When cubic Cs$_2$LaReO$_6$ (space group Fm$\bar{3}$m, no. 225) is calculated with DFT (r2SCAN), the energy of formation is -2.37 eV per atom.

We ran hybrid DFT (HSE06) on triclinic LiSeO$_3$F (space group P1, no. 1) and found that its calculated least direct gap is 6.16 eV.

We ran DFT (r2SCAN) on orthorhombic potassium tetrafluoroferrate(III) (space group Cmc2$_1$, no. 36) and found that its volume is 14.8 Å³ per atom. Experiment gives KFeF4 (Pmn21) a volume of 15.11 Å³/atom (diffraction).

When orthorhombic Mo$_2$Cl$_3$F$_3$ (space group Cmcm, no. 63) is calculated with r2SCAN+rVV10, the net moment is 0.00 μB per atom.

We ran DFT (r2SCAN) on hexagonal strontium metaniobate (space group P6$_3$/mcm, no. 193) and found that its calculated least direct gap is 4.19 eV. Measurements on SrNb2O6 (P21/c) find a band gap of 4.18 eV (powder, UV-vis diffuse reflectance absorption edge).

When trigonal AlSi$_3$C$_4$H (space group P$\bar{3}$m1, no. 164) is calculated with DFT (r2SCAN), the volume is 10.4 Å³ per atom.

We ran DFT (PBE) on K2SrOsO6 (space group P21/c) and found that its density is 4.67 g/cm³, its energy above competing phases is -20 meV/atom and its cohesive energy is 4.75 eV/atom.

We ran DFT (r2SCAN) on tetragonal Rb$_2$KInF$_6$ (space group P4$_2$/mmc, no. 131) and found that its density is 3.12 g/cm³, its energy above competing phases is 93 meV/atom and its cohesive energy is 3.91 eV/atom.